First-principles data

Formula  Symmetry  Case  Method  Calculated band gap [eV]  observed
cubic BaTiO3  Pm-3m  -  BLYP  1.7  band gap = 3.41 eV (thermal gap from high-temperature equilibrium conductivity (above 600 C), conductivity minimum vs PO2)
orthorhombic ordered Ge0.5Si0.5O2  Pmn21, no. 31  (100) surface plane, 8.4 Å thick  HSE06@PBE  2.9  -
monoclinic Hf2ZrS3Se3  Cm, no. 8  -  DFT (LDA)  0.4  -
monoclinic hafnium trisulfide (HfS3)  P21/m, no. 11  2D form, 1 layer thick  PBE0@PBE  2.7  bulk HfS3 (ZrSe3 type, P21/m): optical gap = 2.8 eV (optical absorption)
Bi2O2Se  I4/mmm  (101) surface, 3.7 Å film  DFT-PBEsol  1.7  -
rhombohedral ordered Ga0.5Al0.5Sb  R3m, no. 160  -  HSE06@PBE  1.0  -
orthorhombic tantalum(V) oxide (Ta2O5)  Cmmm, no. 65  (010) surface plane, 19.5 Å thick  HSE06@PBE  2.8  bulk Ta2O5 (phase not stated): band gap = 4.0 eV (approximate)
B1 scandium mononitride  -  (001) surface plane, 9.0 Å thick  DFT (r2SCAN)  0.4  bulk ScN (Fm-3m): band gap = 0.9 eV
trigonal ordered CuIn0.5Al0.5O2  P-3m1, no. 164  (11-20) surface plane, 4.6 Å thick  DFT-PBEsol  0.4  -
tungsten (W)  -  (111) surface plane, 7.3 Å thick  DFT-PBEsol  0.0  bulk W (Im-3m): band gap = 0 eV (a metal, no gap)
trigonal ordered Cd0.5Zn0.5S  P3m1, no. 156  (11-20) surface plane, 9.8 Å thick  revPBE  2.1  -
rhombohedral Lu2InSbO6  R3, no. 146  -  HSE06@PBE  3.3  -
MgSnI4Br2  -  2D form  DFT (LDA)  1.2  -
orthorhombic titanium digermanide (TiGe2)  Immm, no. 71  -  DFT-PBEsol  0.0  TiGe2 (Fddd): band gap = 0 eV (metallic, no gap)
trigonal Cs2PdC2  P-3m1, no. 164  (11-20) surface plane, 11.5 Å thick  hybrid DFT (HSE06)  1.6  -
hexagonal boron nitride (BN)  P-6m2, no. 187  2D form, 1 layer thick  hybrid DFT (HSE06)  5.6  BN (P-6m2): optical gap = 5.83 eV (film, 1 layer, UV-vis absorption)